DFT results

trigonal InAl$_{3}$N$_{4}$ (space group P3m1, no. 156) / PET-OMat-S+D3(BJ) (machine-learned potential) / volume 11.6 Å3/atom
cubic TmLi$_{2}$In (space group Fm-3m, no. 225) / PBE+U (remark: doubtful: the cell isn't fully relaxed) / volume 22.5 Å3/atom
cubic germanium(II) sulfide (space group Fm-3m, no. 225), external pressure of 10 GPa / SCAN / volume 17.4 Å3/atom [experimental value: GeS (Pnma) at ambient pressure: volume = 20.48 Å³/atom (diffraction)]
thortveitite-type indium digermanate (space group C2/m, no. 12), biaxially strained by +2.4% in the (010) plane / PET-MAD-S 1.6 (machine-learned potential) / volume 13.2 Å3/atom [experimental value: unstrained In2Ge2O7 (C2/m): volume = 12.73 Å³/atom (300 K, diffraction)]
ZrTa2W3C6 (space group Cm), +0.8% uniaxial strain along [010] / PET-OMat-S (machine-learned potential) / volume 11.2 Å3/atom
monoclinic LiO$_{8}$ (space group C2/m, no. 12) / PBE+D3(BJ) / volume 10.4 Å3/atom
CsCl-type LuIr / LDA / volume 17.7 Å3/atom [experimental value: volume = 18.50 Å³/atom (diffraction)]
trigonal MgCo$_{6}$Si$_{4}$Ge$_{2}$ (space group P3m1, no. 156), biaxially strained by +1% in the (0001) plane / PBEsol / volume 12.1 Å3/atom